Calculated properties

LiBiSb₂ (P3̄m1, trigonal) was studied in DFT-r2SCAN, where its E_f equals -0.12 eV per atom.
K₂Au₃Pb (Pmma, orthorhombic) was studied in DFT (LDA), where its E_f equals -0.26 eV per atom.
Within DFT-r2SCAN, Tl3NbO4 (Ama2) is found to have an E_f of -1.70 eV per atom.
Cd₅Te₄Cl₂ (P4̄m2, tetragonal) was studied in r2SCAN+rVV10, where its E_f equals -0.72 eV per atom.
Experimentally, CaSO4 (Cmcm) has a formation enthalpy of -1434 kJ/mol (high-temperature oxide melt solution calorimetry). anhydrite (CaSO₄) was studied in DFT-r2SCAN, where its E_f equals -2.39 eV per atom.
Within r2SCAN+rVV10, SbBrF₂ (Ama2, orthorhombic) is found to have an E_f of -1.86 eV per atom.
Experiment gives Sr(N3)2 (Fddd) a formation enthalpy of 8.8 kJ/mol (298 K). Sr(N₃)₂ (Ccce, orthorhombic) was studied in DFT-r2SCAN, where its E_f equals -0.19 eV per atom.
ScGaP2S6 (R3) was studied in r2SCAN+rVV10, where its E_f equals -0.73 eV per atom.
NaTl₄ScO₄ (I4̄, tetragonal) was studied in DFT-r2SCAN, where its E_f equals -1.46 eV per atom.
LaNi₄Sn (P6̄m2, hexagonal) was studied in DFT-PBEsol, where its E_f equals -0.31 eV per atom.
CsRbCl2 (Pmma) was studied in r2SCAN+rVV10, where its E_f equals -2.30 eV per atom.
Within DFT-r2SCAN, Pb₂CuIn₃S₇ (Cm, monoclinic) is found to have an E_f of -0.65 eV per atom.